Simulation summary

PBE gives a sheet of TaNbS2Se2 a D(E) averaged from about 0.2 eV below to about 0.2 eV above E_F of 0.704 states/eV per atom. In experiments on CoPt (P4/mmm) at ambient pressure, the ordered moment is 1.7 μB (powder, for Co, neutron diffraction). PBEsol predicts that Bh-ordered CoPt (at a pressure of 2 GPa) has a D(E) averaged from about 0.2 eV below to about 0.2 eV above E_F of 0.983 states/eV per atom, a mean Fermi speed of 3.691 10⁵ m/s, a spin polarization ratio near the Fermi energy of -63.84 % and a maximum site-projected spin moment of 1.884 Bohr magnetons. LDA gives LiFeNb2O6 (space group No. 25) (at a pressure of 8 GPa) a D(E) averaged from about 0.2 eV below to about 0.2 eV above E_F of 0.456 states/eV per atom, a spin polarization ratio near the Fermi energy of -84.98 % and a maximum site-projected spin moment of 3.266 Bohr magnetons. SCAN predicts that HfNb2TaSi4 (space group No. 25) has a D(E) averaged from about 0.2 eV below to about 0.2 eV above E_F of 0.416 states/eV per atom. LDA gives Hf2ZrTiN4 (space group C2/m) (+1.5% shear strain between [001] and [010]) a D(E) averaged from about 0.2 eV below to about 0.2 eV above E_F of 0.362 states/eV per atom. LDA predicts that SbTiO3 (space group No. 221) (at a pressure of 4 GPa) has a D(E) averaged from about 0.2 eV below to about 0.2 eV above E_F of 0.421 states/eV per atom. PBE predicts that NbTaC2 (space group No. 123) has a D(E) averaged from about 0.2 eV below to about 0.2 eV above E_F of 0.345 states/eV per atom, a mean Fermi speed of 8.487 10⁵ m/s, a VRH shear modulus G of 229.5 GPa, a Young's modulus (Voigt–Reuss–Hill average) of 553.4 GPa, a c11 of 601.7 GPa and a c12 of 226.6 GPa. RPBE predicts that AuSn2 (space group I4/mmm) has a D(E) averaged from about 0.2 eV below to about 0.2 eV above E_F of 0.367 states/eV per atom and a mean Fermi speed of 9.544 10⁵ m/s.